First-principles data

Q: What does r2SCAN meta-GGA give for Ir3ThSi2 [Imma]?
A: The energy of formation is -1.02 eV/atom.

Q: What does DFT (PBE) give for Ca3Ge4B12 [P2/m]?
A: The bulk modulus is 94 GPa.

Q: What does r²SCAN+rVV10 give for Be2EuLi3Ge2 [R-3m]?
A: The largest atomic moment is 6.77 μB, the magnetisation is 0.64 T, the size of the spin polarisation at Fermi level is 39 % and the lead of parallel spins over the best other order is 14.7 meV per magnetic atom.

Measurements on TlS (I4/mcm) find a formation enthalpy of -52.72 kJ/mol (298 K).
Q: What does r²SCAN+rVV10 give for tetragonal TlS [I4/mcm]?
A: The energy of formation is -0.33 eV/atom.

Task: estimate the r2SCAN meta-GGA result for Mn3Cd2CuO8 [P-1].
Answer: net moment 0.71 μB/atom

Task: estimate the r2SCAN meta-GGA result for RuLuO4 [P21/c].
Answer: volume 11.6 Å³/atom

Task: estimate the rev-vdW-DF2 result for Si3I3Cl5 [P1].
Answer: energy of formation -0.70 eV/atom

Q: What does r2SCAN meta-GGA give for PdRb2C2 [P-3m1]?
A: The net moment is 0.00 μB/atom.

Task: estimate the r2SCAN meta-GGA result for W2LuNaO8 [I-4].
Answer: volume 12.3 Å³/atom

Task: estimate the r²SCANh result for AlBeBS4 [Pnma].
Answer: calculated least direct gap 3.56 eV and density 2.53 g/cm³

Task: estimate the PET-OMAD, Reuss's bound at 300 K (on a structure that the potential relaxed and DFT didn't) result for AlRuReO6 [P42nm].
Answer: Reuss bulk modulus at 300 K by a learned potential 233 GPa

Q: What does r²SCAN+rVV10 give for Sc3BiO4Cl4 [P4mm]?
A: The calculated band gap is 3.35 eV.

Q: What does r²SCAN+U give for MnScTiO4 [C2/c]?
A: The lead of parallel spins over the best other order is -18 meV per magnetic atom.

Q: What does r2SCAN meta-GGA give for ZnNi4Sc [F-43m]?
A: The net moment is 0.00 μB/atom.

Experimentally, CoS (P63/mmc) has a volume of 12.66 Å³/atom (diffraction).
Q: What does r²SCAN+rVV10 give for CoS [P4/nmm]?
A: The volume is 15.7 Å³/atom.

Task: estimate the diffusion Monte Carlo on cohesion (with LDA's fixed nodes, against r²SCAN+rVV10) result for B4C [Cm].
Answer: correction by diffusion Monte Carlo to the cohesive energy -0.23 eV per atom

Q: What does DFT (PBE) give for SnPdSc [Pnma]?
A: The calculated band gap is 0.00 eV.

Task: estimate the r2SCAN meta-GGA result for double perovskite RuYbSr2O6.
Answer: energy to give off O2 4.64 eV per molecule and mass that the first step gives off as O2 5.1 %

Task: estimate the r2SCAN meta-GGA result for CuSc2Si2 [P4/mbm].
Answer: density 4.21 g/cm³, energy above competing phases 74 meV/atom, cohesive energy 4.95 eV/atom and states at Fermi level 0.52 per eV per atom

Task: estimate the r²SCAN+rVV10 result for BaLa2Se4 [I-42d].
Answer: volume 28.3 Å³/atom

Task: estimate the r2SCAN meta-GGA result for Pd4SnSb12 [Im-3].
Answer: shear modulus 24 GPa and Young's modulus 64 GPa

Task: estimate the DFT (PBE) result for Gd3O2NH2 [R3m].
Answer: calculated least direct gap 2.09 eV

Q: What does r2SCAN meta-GGA give for LuBaF5 [C2/c]?
A: The density is 4.67 g/cm³, the energy above competing phases is 122 meV/atom and the cohesive energy is 5.75 eV/atom.

Task: estimate the HSE06 hybrid DFT result for Cu4KBr5 [I-4].
Answer: calculated least direct gap 2.49 eV and density 4.27 g/cm³